First-principles data

compound	symmetry	theory	mean atomic volume [Å3/atom]	observed
VO[BO2F(OH)]	#19	r2SCAN+U+rVV10	9.3	-
CoNiSb	#216	r2SCAN	16.1	-
ZrReSi	#189	r2SCAN	16.0	-
AgZnF7	#74	r2SCAN+rVV10	13.7	-
ZrNiAu2	#59	r2SCAN	16.4	-
SrTi4(AsO4)6	#148	r2SCAN	14.1	-
PaRu2Al	Fm-3m	r2SCAN	17.2	-
monoclinic barium bismuthate	#12	HSE06	16.4	volume 16.42 Å³/atom (diffraction)
In2W3O12 (indium tungstate)	#198	r2SCAN	19.9	In2W3O12 (Pbcn): volume 18.38 Å³/atom (diffraction)
Zr24AsO47	P1	PBEsol	11.7	-
Y2Si3	#38	r2SCAN+rVV10	20.3	-
Ba2AgSi3	#70	r2SCAN	26.7	volume 26.30 Å³/atom (diffraction)
CuFe3O6	#146	r2SCAN+U	10.0	-
Na3Cd2SbO6	#70	r2SCAN	12.5	-
CaCu5-type YCu5	-	r2SCAN	14.5	volume 14.81 Å³/atom (diffraction)
Ni8C	#12	PBEsol	10.1	-